Computed values

RPBE run on CaTi2O4-type MgCr₂O₄ finished: spin moment of Cr = 2.32 μB [lab value: MgCr2O4 (phase not stated): ordered moment 2.63 μB (for Cr, 4.2 K)]
BEEF-vdW run on CrSi (P213) finished: spin moment of Cr = 0.59 μB
BLYP run on PdCrO2 (R-3m) finished: spin moment of Cr = 2.27 μB [lab value: ordered moment 2.2 μB (for Cr, at 2 K, by neutron diffraction, on a single crystal)]
r2SCAN+rVV10 run on spinel CdCr2Se4 (Fd-3m) finished: spin moment of Cr = 2.94 μB